With PBEsol, we obtain for AlGaO3 in R3c a calculated bandgap energy of 3.55 eV. When AlGaO3 (alloy, R-3c) is measured, the band gap is 6.45 eV (film, XPS energy-loss onset).
Calculations on YFe2 in P63/mmc with PBEsol yield a DOS near EF (about ±0.4 eV) of 1.067 states/eV per atom, a spin polarisation in the vicinity of the Fermi level of -14.51 % and a largest on-site spin moment of 1.690 μB. Experiment gives YFe2 (MgCu2 type, Fd-3m) an ordered moment of 1.77 μB (for Fe).
Calculations on MgZnSSe in P3m1 (+1% biaxial strain in the (0001) plane) with HSE06@PBE yield a calculated minimum vertical band gap of 2.573 eV.
Calculations on A15 AuV3 in Pm-3n with r2SCAN yield a DOS near EF (about ±0.2 eV) of 1.604 states/eV per atom.
Calculations on AgCuSn in I4mm (at 4 gigapascals) with r2SCAN yield a volumetric strain of -3.964 %.
With PBEsol, we obtain for CePd2Si2 in I4/mmm a ΔEf of -0.94 eV atom⁻¹.
With r2SCAN, we obtain for GeSi3Sn2 in Imm2 (-2% biaxial strain parallel to (001)) a longest Sn–X distance (X = first-shell neighbor) of 2.736 Å and an ε⊥ (normal to the (001) plane) of 1.596 %.
With PBE, we obtain for Co3FeMnPd3 in P4mm (-0.8% biaxial strain parallel to (001)) a lattice parameter along the a axis of 3.826 Å, a unit-cell parameter c of 7.216 Å, a theoretical density of 9.539 g/cm^3, a mean NN distance of 2.532 Å, a minimum first-shell coordination distance d_min of Mn of 2.639 Å and a longest Mn–X distance (X = first-shell neighbor) of 2.812 Å.
Calculations on Fe2MnNi6Pt3 in Pmm2 ((100) plane strained biaxially by +3.6%, remaining dimensions unchanged) with PBEsol yield a mean NN distance of 2.559 Å, a minimum first-shell coordination distance d_min of Fe of 2.482 Å and a longest Fe–X distance (X = first-shell neighbor) of 2.669 Å.
With MACE-MPA-0+D3(BJ) (machine-learned potential), we obtain for trigonal tellurium in P3_121 (+1% axial strain in the [1-100] direction) (remark: doubtful: it relaxed to a cell whose proportions differ from the given one's by over 8%) a strain energy of 0.195 meV per atom and a uniaxial stress (tension positive) of 0.194 GPa.
With PET-OMAD-S+D3(BJ) (machine-learned potential), we obtain for HfPtSi in F-43m (remark: without LO-TO splitting) a highest Γ-point phonon frequency of 280 cm^-1.
Calculations on CHf4N3 in C2/m (C2/m ordering, 42% unlike pairs) with PET-OMAD-S (machine-learned potential) yield an atomic volume of 11.6 Å³/atom.
Calculations on strontium aluminum niobate in P4/mmm with GLLB-SC yield a calculated minimum vertical band gap of 2.684 eV.
Calculations on SiC7 in P-43m with HSE03 yield a calculated minimum vertical band gap of 3.756 eV.
With PBEsol, we obtain for AsFeRe in P-62m (at 2.5 gigapascals) a DOS near EF (about ±0.2 eV) of 0.720 states/eV per atom, a spin polarisation in the vicinity of the Fermi level of 22.43 % and a largest on-site spin moment of 0.326 μB.
With LDA, we obtain for HfPtSi2 in Pmmm (using the TiPtSi2 cell parameters) a DOS near EF (about ±0.2 eV) of 0.436 states/eV per atom and an average Fermi velocity of 5.910 10⁵ m/s.